Computed values

When GaLa3 (Pm-3m, no. 221) is calculated with PBE, the V/N is 30.2 A^3/atom.
When ZnCN2 (I-42d) is calculated with HSE06, the theoretical direct gap E_g^dir is 5.34 eV.
We ran r2SCAN on Cs2PtF6 (P-3m1) and found that its formation energy is -2.41 eV/atom.
When TaOF2 (Cmmm, no. 65) is calculated with HSE06+D3, the net magnetization is 0.00 μB/atom.
We ran HSE06, with the vacuum from r2SCAN+rVV10 on a ZnRa2P2(100) slab (Ibam, no. 72) and found that its ionization energy (HSE06) is 2.54 eV and its depth of the HSE06 conduction band minimum below the vacuum level is 1.27 eV.
When a GaTlF6(0001) slab (P312, no. 149) is calculated with band alignment in G0W0 (on r2SCAN's bands), the E_vac − E_VBM at the G0W0 level is 11.60 eV and the one-shot GW electron affinity at the most stable facet is 5.67 eV.
We ran r2SCAN on alpha-quartz GeO2 (P3121, no. 152) and found that its V/N is 13.6 A^3/atom. Experiment gives it a volume of 13.53 Å³/atom (diffraction).
When ThTeF2 (Pmmn, no. 59) (gap: HSE06, wavelength: 589, thickness: 500) is calculated with an independent-particle absorption spectrum with spin-orbit coupling (PBE, with HSE06's shift), the theoretical absorption onset offset E_onset − E_g including SOC is 0.09 eV, the polarization-dependent absorption edge shift including spin-orbit effects is 0.07 eV, the linear absorption coefficient at a wavelength of 589 nm including spin-orbit effects is 5.79 per μm, the maximum theoretical photovoltaic efficiency of a 500 nm thick absorber layer including spin-orbit coupling is 22.3 %, the n(589 nm) with SOC is 3.33 and the optical birefringence at λ = 589 nm with spin-orbit interaction is 0.796.
We ran vdW-DF3-opt2 on a BiTlCl6(001) slab (C2, no. 5) and found that its surface formation energy is 0.09 J m-2.
When Rh3Ru3K2P5 (I-4m2, no. 119) is calculated with r2SCAN+rVV10, the theoretical density is 5.92 g cm⁻³, the energy above the convex hull of competing phases is 32 meV atom⁻¹, the cohesive energy E_c is 5.14 eV/atom and the DOS(E_F) is 0.24 per eV per atom.
When TiCuGe2 (P4/nmm) is calculated with PBEsol, the theoretical density is 7.32 g cm⁻³ and the DOS(E_F) is 0.52 per eV per atom.
When B2 MnV is calculated with r2SCAN, the theoretical density is 6.68 g cm⁻³, the cohesive energy E_c is 4.17 eV/atom and the DOS(E_F) is 0.624 per eV per atom.
When Sn6NiEr2 (Cmmm, no. 65) is calculated with LDA, the theoretical density is 9.15 g cm⁻³ and the DOS(E_F) is 0.33 per eV per atom.
We ran r2SCAN+rVV10 on LiBeP (P4/nmm) and found that its formation energy is -0.66 eV/atom.
We ran r2SCAN on TaMoBeB (Amm2) and found that its theoretical density is 10.85 g cm⁻³, its energy above the convex hull of competing phases is 14 meV atom⁻¹, its cohesive energy E_c is 6.49 eV/atom and its DOS(E_F) is 0.13 per eV per atom.
When 10^19.08 cm⁻³ Na-doped SnSe from growth at 310 °C and anion share 1 is calculated with r2SCAN (remark: an upper limit), the decimal logarithm of the compensation charge density in cm⁻³ is 12.
We ran PBE on an Ir2CsP2(001) slab (I4/mmm, no. 139) (another termination) and found that its surface formation energy is 0.49 J m-2.
When YOBr (P4/nmm, no. 129) is calculated with HSE06+D3, the formation energy is -3.19 eV/atom.
When Sc2CuKS4 (P21/m, no. 11) is calculated with r2SCAN, the net magnetization is 0.00 μB/atom.
When Ni2Pr2Ca (P4/mbm, no. 127) is calculated with r2SCAN, the V/N is 24.4 A^3/atom.
When a Cu2Tl2SiSe4(110) slab (Ibam, no. 72) is calculated with HSE06, with the vacuum from r2SCAN+rVV10, the ionization energy (HSE06) is 5.07 eV and the electron affinity χ of the lowest-energy surface calculated with HSE06 is 3.95 eV.
We ran r2SCAN on the (011) surface of IrPtGe (Pnma) and found that its E_vac − E_F is 5.09 eV.
We ran r2SCAN+rVV10 on Ni2B (I4/mcm, no. 140) and found that its theoretical density is 8.38 g cm⁻³, its energy above the convex hull of competing phases is -24 meV atom⁻¹, its cohesive energy E_c is 5.67 eV/atom and its DOS(E_F) is 0.57 per eV per atom. Measurements on it find a density of 8.05 g/cm³ (tetragonal, theoretical density from lattice).
When RhNiEu2I (P-6m2, no. 187) is calculated with r2SCAN+rVV10, the theoretical density is 7.62 g cm⁻³, the energy above the convex hull of competing phases is -36 meV atom⁻¹, the cohesive energy E_c is 4.24 eV/atom and the DOS(E_F) is 1.26 per eV per atom.